Calculated properties

Within PBE with harmonic transition-state theory and trapping, H in Cu with 200 ppm of Y impurities at 300 °C is found to have a log10 of the permeation coefficient in mol/(m·s·√Pa) of -13.96.
AlIn3Sb4 strained by +1.4% was studied in HSE with spin-orbit coupling, exact exchange interpolated by composition, where its valley offset ΔE from Γ to the lower of X and L equals 0.407 eV.
The (001) surface of YThBi4 [P4mm] was studied in r2SCAN+rVV10, where its surface formation energy equals 0.59 J m⁻².
Within HSE (25% exact exchange in Si, 33% in Ge) defect energies with mass action, gallium-doped silicon with a dopant concentration of 10^19.4 cm⁻³, grown at 1200 °C under a hydrogen partial pressure of 10^−1.5 bar and subsequently annealed at 650 °C is found to have a log10 of the p-type carrier density in 1/cm³ of 19.40, a log10 dopant solubility [cm^-3] of 20.06 and a supersaturation (μ − μ_sat) of -0.341 eV.
Within PBEsol, BN: monolayer hexagonal BN with 1 C, 1 N and 1 H added, structure 3e098a is found to have a net change in energy since the start of 0.77 eV.
PaPd2Sn [Fm-3m] was studied in r2SCAN, where its net magnetic moment μ equals 0.18 Bohr magnetons per atom.
VReSi4 [P4/mmm] was studied in PBEsol, where its formation energy from the elements equals -0.52 eV per atom.
olivine-type LiInGeO4 was studied in r2SCAN+rVV10, where its net magnetic moment μ equals 0.00 Bohr magnetons per atom.
Within r2SCAN, Ag2HfS3 [Cmce] is found to have a density of 6.68 g cm⁻³, a decomposition energy (negative if stable) of 7 meV/atom and a cohesion energy of 4.45 eV per atom.
YPd2P2 [I4/mmm] was studied in r2SCAN+rVV10, where its mean atomic volume equals 16.3 Å3/atom.
Within r2SCAN, the (20-3) surface of Er3Pt2 [C2/m] is found to have an electron work function of 3.04 eV.
BaAuBi [F-43m] was studied in r2SCAN, where its mean atomic volume equals 33.7 Å3/atom. Measurements on BaAuBi (P63/mmc) find a volume of 31.84 Å³/atom (diffraction).
Within HSE06, Al2TeSe2 [I41md] is found to have a computed energy band gap of 3.29 eV.
Within r2SCAN, Hf2IrPt4Au [P-62m] is found to have a net magnetic moment μ of 0.00 Bohr magnetons per atom.
BeInF3 [Pnma] was studied in r2SCAN+rVV10, where its formation energy from the elements equals -2.84 eV per atom.
Within r2SCAN, GaN: GaN with 3 F added and 1 Ga removed, in charge state +1, structure ad4c2d is found to have a net change in energy since the start of 0.30 eV.